Simulation summary

Formula & Symmetry & Case & Functional & Atomic volume [Å³ per atom] & measured \\
\hline
Ag1 Au1 Sb2 & Cmmm & at 3 GPa & PBE & 22.7 & - \\
Ta-Nb-Bi compound TaNb2Bi3 & Cm & - & PET-OMat-S+D3(BJ) (machine-learned potential) & 22.5 & - \\
scandium iron silicide Sc3Fe2Si3 & Cmcm & - & PBE & 15.8 & - \\
C1 Na4 O6 Zr1 & C2 & +1.5% biaxial strain in the (010) plane & PBE & 14.9 & - \\
V2Se5 & I4/mmm & at 1.5 GPa & PET-MAD-S 1.6 (machine-learned potential) & 32.9 & - \\
B7 N8 Sb1 & Cm & -0.75% uniaxial strain along [010] & PBE+D3(BJ) & 11.3 & - \\
SiGe & I-4m2 & - & GFN1-xTB (tight binding) & 23.0 & - \\
barium aluminum arsenide Ba3AlAs3 & Cmce & +3% biaxial strain in the (001) plane & PET-OMAD-S+D3(BJ) (machine-learned potential) & 31.9 & unstrained Ba3AlAs3 (Cmce): volume = 32.33 Å³/atom (200 K, diffraction) \\